DFT results

Formula; Space group; Theory; Volume [Å³/atom]; observed
In₂CdCl₂F₂; No. 12; r2SCAN+rVV10; 22.8; -
Zn₅Ti; No. 65; r2SCAN; 14.4; -
UY₃Rb₄Te₈; No. 166; r2SCAN+rVV10; 37.4; -
AuAsTeO₆; No. 163; r2SCAN; 13.1; -
MoCsH₂Cl₈; No. 2; r2SCAN+U+rVV10; 24.5; -
(NH₄)₄(H₆TeO₆)₂(P₄O₁₂)·2H₂O; No. 2; r2SCAN+rVV10; 9.4; volume = 9.59 Å³/atom (diffraction)
InZr4S8; F-43m; r2SCAN; 23.2; -
Nb₂Ti₂SrO₆; No. 123; r2SCAN+U; 12.2; -
Ag₂Mg₃La; No. 191; r2SCAN; 23.3; -
AuCu₁₄Ge; No. 38; r2SCAN; 12.1; -
IrNi; No. 141; r2SCAN; 12.4; -
BiLa₄As₃; No. 47; r2SCAN+rVV10; 31.1; -
Co₂Tm₃Ge₄; No. 12; r2SCAN; 18.0; -
Zn₉Ni₄Y₁₁; No. 65; r2SCAN; 20.9; -
CrTl₂NaF₆; No. 225; r2SCAN+U; 14.9; -
NpK₃Rb₂O₆; No. 12; r2SCAN; 19.3; -